Calculated properties

GeSi8Sn (R3m) by HSEsol → calculated bandgap energy 0.46 eV
AlB5P6 (P-6m2) by PET-OMAD-S+D3(BJ) (machine-learned potential) (remark: without LO-TO splitting) → highest phonon wavenumber at q = 0 (without LO–TO splitting) 961 cm-1
Al7P3As4 (C2), -1% biaxial strain in the (001) plane by PBE → V/N 22.1 Å³ per atom
SSeSn2, free-standing 2D crystal, uniaxial strain εxx = +2.4%, x ∥ shortest lattice vector by PBE (remark: without LO-TO splitting) → highest phonon wavenumber at q = 0 (without LO–TO splitting) 269 cm-1
AlAs2In7P6 (Pm) by PBE → hole effective mass (harmonic mean over directions) 0.082 m_0
willemite-II N4Si3 (I-43d) by LDA → V/N 9.5 Å³ per atom; vs observed: N4Si3 (P63/m): volume 10.39 Å³/atom (200 K, diffraction)
Ga2ScBN4 (P3m1), on the lattice of Ga2AlBN4 by LDA → calculated bandgap energy 1.76 eV
B4In2N3P3 (Amm2) by PBE+D3(BJ) (remark: doubtful) → conduction-band effective mass 0.49 m_0
rutile O2Sn (P4_2/mnm), -3% [001] uniaxial strain by PBE (remark: without LO-TO splitting) → highest phonon wavenumber at q = 0 (without LO–TO splitting) 717 cm-1; vs observed: unstrained O2Sn (rutile, P42/mnm): highest zone-centre phonon 777 cm⁻¹ (single crystal, B2g mode)
AlMn (Pm-3m) by RPBE (remark: not the ground state) → formation energy from the elements -0.15 eV atom⁻¹; vs observed: AlMn (phase not stated): formation enthalpy -43.4 kJ/mol, or -0.225 eV/atom
CoRhRuTa (Pmmm), P = 7.5 GPa by PBE → V/N 13.5 Å³ per atom
c-BP, biaxial ε∥ = -1.5%, (111) plane by GFN1-xTB (tight binding) → V/N 11.7 Å³ per atom; vs observed: unstrained BP (F-43m): volume 11.77 Å³/atom (diffraction)
B3Ga2N3P2 (Cm) by PET-OMat-S (machine-learned potential) → formation energy from the elements -0.34 eV atom⁻¹
Co4Fe2MnNi5 (Pmmm), P = 4 GPa by MEAM (force field) → V/N 11.0 Å³ per atom
FNTi (F-43m) by PBE → formation energy from the elements -1.84 eV atom⁻¹
HfO5W (C2) by MACE-MPA-0 (machine-learned potential) → bulk elastic modulus 121 GPa
2H-Se2W by PET-MAD-S 1.6+D3(BJ) (machine-learned potential) → lowest optical phonon frequency at Γ (imaginary shown as negative) 12.23 cm-1
MgCdGeSiO6 (R3), +3% biaxial strain in the (0001) plane by PET-MAD-S 1.6 (machine-learned potential) → V/N 10.5 Å³ per atom
GeSn (P6_3mc) by PBEsol → lowest optical phonon frequency at Γ (imaginary shown as negative) 29.19 cm-1
trigonal Te (P3_121), biaxial ε∥ = +1%, (10-10) plane by LDA (VWN) → calculated bandgap energy 0.00 eV; vs observed: unstrained Te (P3121): band gap 0.32 eV (298 K)
β-ZrSi (Cmcm) by SevenNet-l3i5 (machine-learned potential) → θD from elastic constants 425.0 K
CdHg2S3 (Cm) by Stillinger-Weber (force field) → GH 29.43 GPa, Hill Young's modulus EH 76.87 GPa
Sn4SSeTe2 (P2/m) by rev-vdW-DF2 → V/N 30.2 Å³ per atom
In3GaSe3S (P3m1) by r2SCAN+D3(BJ) → V/N 27.5 Å³ per atom